| formula | symmetry | expt. | method | cell volume per atom [Å³/atom] |
|---|---|---|---|---|
| Bi$_{2}$Se$_{2}$S | No. 166 | - | rev-vdW-DF2 | 28 |
| lanthanum nickel aluminum sulfide (La$_{3}$NiAlS$_{7}$) | No. 173 | - | r2SCAN | 23 |
| Sc2O3 | R-3c | Sc2O3 (Ia-3): volume 11.89 Å³/atom (296 K, diffraction) | r2SCAN | 12 |
| CdGeN2 | I-42d | - | r2SCAN | 13 |
| Th2Pa2O9 | P-3m1 | - | r2SCAN | 14 |
| Li4SrO | P4/nmm | - | r2SCAN | 20 |
| magnesium tin selenide (Mg$_{2}$SnSe$_{4}$) | No. 74 | - | r2SCAN+rVV10 | 25 |
| sodium rhodium phosphide (NaRh$_{5}$P$_{3}$) | No. 129 | - | r2SCAN | 15 |
| NiAg6Au17 | P-62m | - | r2SCAN | 17 |
| PdPtBi$_{2}$ intermetallic | No. 164 | - | r2SCAN | 23 |
| zinc titanium nitride (Zn$_{2}$Ti$_{5}$N$_{4}$) | No. 164 | - | r2SCAN | 11 |
| NiAlO$_{5}$As | No. 62 | - | r2SCAN+U | 11 |